{"formula": "beryllium-doped GaAs with a dopant concentration of 10^17 cm⁻³, annealed at 550 °C after growth at 950 °C, an anion share of 0.4 and a hydrogen partial pressure of 10^−1 bar", "xc": "VASP (PBEsol with hybrid band edges)", "log10 of the holes per cm³": 16.99, "acceptor level [eV]": 0.0202, "supersaturation [eV]": -1.45}
{"formula": "MgZnO2", "sg": "I41/amd", "xc": "DFT (r2SCAN)", "density [g/cm³]": 5.32, "energy above competing phases [meV/atom]": 46, "cohesive energy [eV/atom]": 4.47}
{"formula": "HfO2: polar orthorhombic HfO2 with 2 O, 1 Zr and 2 H added, and 1 Hf removed, in charge state +2, structure f937c7", "xc": "Our DFT code (PBEsol)", "energy from the start [eV]": -0.97}
{"formula": "PbCuI3", "sg": "R3m", "xc": "r2SCAN+rVV10", "calculated least direct gap [eV]": 1.34}
{"formula": "LaH3", "sg": "Fm-3m", "xc": "DFT (PBE)", "net moment [μB per atom]": 0.00}
{"formula": "Hf2CuCd", "sg": "P4mm", "case": "(001) surface", "xc": "RPBE", "adsorption energy of H by RPBE [eV]": -0.24, "adsorption energy of CH3 by RPBE [eV]": 0.96, "adsorption energy of H less that of CH3 by RPBE [eV]": -1.20}
{"formula": "CaAlGeH", "sg": "R-3m", "xc": "hybrid DFT (HSE06)", "calculated least direct gap [eV]": 1.26}
{"formula": "HfPt3", "sg": "R-3m", "xc": "DFT (r2SCAN)", "density [g/cm³]": 19.70, "energy above competing phases [meV/atom]": 10, "cohesive energy [eV/atom]": 6.99, "states at Fermi level [per eV per atom]": 0.15}
{"formula": "Ba3Al8", "sg": "I4/mmm", "xc": "DFT (PBE)", "energy of formation [eV per atom]": -0.25}
{"formula": "SnSe grown at 500 °C (anion share 1) with Tl at a doping level of 10^19 cm⁻³", "xc": "VASP (PBEsol with hybrid band edges)", "remark": "in holes, at the solubility limit", "log10 of the doping limit per cm³": 20.43}
{"formula": "system of composition (HF)(HCl)4", "xc": "counterpoise-corrected MP2/CBS with CCSD(T) correction for pairs", "share of the interaction beyond pairs [%]": 33.2, "hold on the loosest molecule [kJ/mol]": 27.3}
{"formula": "H on diamond (111) at +3% strain", "xc": "DFT (PBEsol)", "remark": "counted from the hydrogen-terminated face", "added surface stress [N/m]": 0.000}
{"formula": "BaSrScAlPo5", "sg": "Cmc21", "xc": "r2SCAN+rVV10", "energy of formation [eV per atom]": -1.21}
{"formula": "SrSnO3", "sg": "Imma", "case": "(101) surface plane, against: InP", "xc": "r2SCAN+rVV10", "semilocal ionisation energy [eV]": 5.29, "semilocal electron affinity [eV]": 2.65, "experiment": "SrSnO3 (Pnma): ionisation energy 7.923 eV (film, 11 nm, in situ UPS)"}
{"formula": "BiZnO2Cl", "sg": "P4/nmm", "xc": "hybrid DFT (HSE06)", "calculated band gap [eV]": 0.00}
{"formula": "pure-silica chabazite (SiO2)", "sg": "R-3m", "xc": "DD-r2SCANH", "excess of the least direct gap over the band gap by DD-r2SCANH [eV]": 0.02}